Simulation summary

PBE run on TiW4(0 0 1) surface [C2/m], 8.2 Å thick film finished: workfunction = 4.09 eV
PBE run on 3C-AlN finished: average volume per atom = 10.7 A^3/atom [observed: AlN (P63mc): volume 10.43 Å³/atom (diffraction)]
PBEsol run on In3GaP4 [Amm2] finished: calculated density = 4.651 g cm⁻³, nearest-neighbor distance averaged over all atoms = 2.452 Å, cell parameter a = 4.078 Å, length of lattice vector b = 8.165 Å, c-axis lattice parameter = 11.54 Å, average distance between P and its 4 nearest neighbours = 2.500 Å
PBE run on TaNb2Si6 [C222] finished: DOS within ~0.4 eV of E_F = 0.315 states/eV per atom, formation energy referenced to the P6222 phases of TaSi2 and NbSi2 = -1.324 meV per atom
PBE run on ferruccite (NaBF4) [Cmcm], (0 0 1)-oriented surface, 6.9 Å thick film finished: ionisation energy = 9.23 eV
PW91 run on PbSi5C6 [Pm], neutral missing Si atom (site 3 of 5), 24-atom supercell, referenced to the pure elements (remark: doubtful: it includes the strain energy of another functional's geometry) finished: E_form = 5.68 eV
PBE run on B2TaNbO8 [I-4m2] finished: cell parameter a = 6.281 Å, c-axis lattice parameter = 5.519 Å
PBE run on FeSbO4, (110)-oriented film, slab thickness of about 7 Å, surface indexed in the ordered cell finished: EA = 6.02 eV